r²SCAN run on monoclinic Sr2MnMoO6 finished: highest magnetic moment on any atom = 4.01 μ_B, μ0M = 0.00 T, energy of the lowest non-ferromagnetic order relative to the ferromagnetic state = -36 meV per magnetic atom; vs lab value: ordered moment = 4.17 μB (for Mn, 1.8 K, neutron powder diffraction)
GGA-PBE run on Ni9Al7 (Pm-3m), no spin finished: E_form = -0.58 eV/atom
r²SCAN run on WZ indium phosphide finished: density = 4.70 g/cm^3, formation energy ΔEcp relative to the most competing phases = -277 meV/atom, cohesive energy (E_coh) = 3.27 eV/atom; vs lab value: InP (F-43m): cohesive energy = 3.48 eV per atom; InP (cubic -43m, F-43m): density = 4787 kg/m³, or 4.787 g/cm³
r2SCAN+U run on FeTiO3 (Cc) finished: calculated minimum direct energy gap = 1.81 eV